Calculated properties

α-V3S was studied in DFT-r2SCAN, where its incompressibility equals 213 GPa.
Within DFT-r2SCAN, Ru2Zr8N5 in P4/mmm is found to have an incompressibility of 217 GPa.
Within DFT-r2SCAN, trigonal FePO4 is found to have an incompressibility of 25 GPa. When it is measured, the bulk modulus is 24.2 GPa (high-pressure neutron powder diffraction).
Within DFT-r2SCAN, Cu2Ta2Hf2Ge2Si4SeS in P4mm is found to have an incompressibility of 145 GPa.
Ta4HgBi2 in I4/mmm was studied in DFT-r2SCAN, where its incompressibility equals 52 GPa.
RuTi4Se8 in P-3m1 was studied in DFT-r2SCAN, where its incompressibility equals 70 GPa.
Within r²SCAN+U, Mg8Bi2O11 in P-1 is found to have an incompressibility of 100 GPa.
Within r²SCAN+rVV10, K8Ag8Mg8HfSn7O32 in P1 is found to have an incompressibility of 114 GPa.
Within DFT-r2SCAN, Pd2RhTe3 in Pnma is found to have an incompressibility of 112 GPa.
Within DFT-r2SCAN, Re2B3 in P-6m2 is found to have an incompressibility of 359 GPa.
AlGa11O18 in P3 was studied in DFT-r2SCAN, where its incompressibility equals 237 GPa.
Within r²SCAN+U, Ti2ScO5 in Cc is found to have an incompressibility of 187 GPa.